Simulation summary

Task: estimate the DFT-PBEsol result for a (001) slab of ZrSi2 (about 9 Å thick, with Ta for the outermost Zr).
Answer: work function 4.55 eV

Task: estimate the DFT-PBEsol result for a (11-20) slab of TaN (about 7 Å thick).
Answer: work function 4.47 eV

Q: What does DFT-PBE give for the (100) surface of Cu3Al [Pmmn] (8.5 Å film)?
A: The work function is 4.76 eV.

Q: What does DFT-r2SCAN give for the (110) surface of WMoGe2Si2 [P4mm] (7.0 Å film)?
A: The work function is 4.35 eV.

Q: What does DFT-PBEsol give for the (110) surface of CoPt2Ni [Pmmm] (8.6 Å film)?
A: The work function is 5.40 eV.

Q: What does DFT-PBEsol give for an atomically thin sheet of 1T-TiSe2 [P-3m1] (2 layers)?
A: The work function is 5.39 eV.

Task: estimate the DFT-PBEsol result for the (100) surface of NbP2 [C2/m] (15.4 Å film).
Answer: work function 3.73 eV

Experiment gives NbSe2 (P63/mmc) a work function of 5.9 eV.
Q: What does MS2 give for an atomically thin sheet of 4H-NbSe2 [P-6m2] (5 layers)?
A: The work function is 5.73 eV.

Task: estimate the DFT-PBE result for the (100) surface of Sr2TiNbO6 [I4/m] (8.5 Å film).
Answer: work function 2.96 eV

Task: estimate the DFT (LDA) result for an atomically thin sheet of ReWS4 [Pm] (2 layers).
Answer: work function 4.54 eV

Task: estimate the DFT-PBE result for the (010) surface of TiMo [Cmmm] (11.7 Å film).
Answer: work function 4.58 eV

Experimentally, VN (Fm-3m) has a work function of 3.56 eV.
Task: estimate the DFT-PBE result for the (11-20) surface of WC-type VN [P-6m2] (4.1 Å film).
Answer: work function 4.00 eV